Simulation summary

| Crystal | Space group | Functional | Result | experiment |
|---|---|---|---|---|
| orthorhombic Ni2In | Pnma | r²SCAN | average volume per atom 13.5 Å3/atom | Ni2In (P63/mmc): volume = 13.56 Å³/atom (diffraction) |
| tetragonal Nb3Al4 | I4/mmm | PET-OMAD-S (machine-learned potential) | lowest q = 0 optical phonon frequency ν_opt (minus sign if imaginary) 100.9 1/cm | - |